Computed values

Formula, Symmetry, Case, Method, Result, expt.
As2S3, "C2/m, monoclinic", -, rev-vdW-DF2, formation energy -0.24 eV per atom, "As2S3 (P21/c): formation enthalpy -92 kJ/mol (with the value derived for the crystal, at 298 K, by fluorine combustion calorimetry)"
CoCuAl2, -, "slab model of the (110) surface, about 10 Å thick, with tin in place of the outermost aluminum", PBE, work function 4.06 eV, -
ordered Hf0.25Zr0.75O2, "I-42m, tetragonal", "Nb substituting for Zr (site 1 of 2), sublattice concentration 1/12", r2SCAN+D3(BJ), net spin moment of the cell 1 μB, -
Bi5SbTe2Se7, -, nanosheet, PBEsol, energy of mixing from Bi5SbTe9 and Bi5SbSe9 as such sheets 22.43 meV/atom, -
(10-10) 2H-SiC surface, "P63mc, hexagonal", "H-passivated thin film, t = 8.0 Å", r²SCAN, ionization potential 5.16 eV, -
(10-10) VTaC2 surface, "R-3m, rhombohedral", film thickness 5.3 Å, r²SCAN, surface energy 3.38 J/m², -
SnGeSi2O8, P1, -, SevenNet-0+D3(BJ) (machine-learned potential), shear modulus (Hill average) 22.73 GPa; Young's modulus (Hill average) 48.16 GPa; highest zone-centre vibration of the computed cell 1094 cm⁻¹; energy of mixing from GeSiO4 and SnSiO4 in the P21 structure 6.426 meV/atom; Poisson's ratio (Hill average) 0.059; longitudinal speed of sound in a polycrystal 3.710 km/s, -
ordered Hf0.5Zr0.5SSe, "C2/m, monoclinic", "nanosheet, 2L", HSE06@PBE, calculated band gap 1.22 eV, -
B1 MgO, -, -, LDA, volume 9.2 Å³ per atom, "volume 9.35 Å³/atom (300 K, diffraction)"
(010) alpha-HGaO2 surface, "Pnma, orthorhombic", film thickness 4.5 Å, LDA, calculated smallest direct gap 2.695 eV, HGaO2 (Pnma): band gap 5.27 eV (film)
NbW2Mo2C5, "P3m1, trigonal", "Fe substituting for W (site 2 of 2), sublattice concentration 1/8", r²SCAN, density of states within about 0.4 eV of the Fermi level 0.269 states/eV per atom, -
(100) FeCoB2 surface, "Pmn21, orthorhombic", film thickness 9.0 Å, WC, net magnetic moment 0.30 μB per atom, -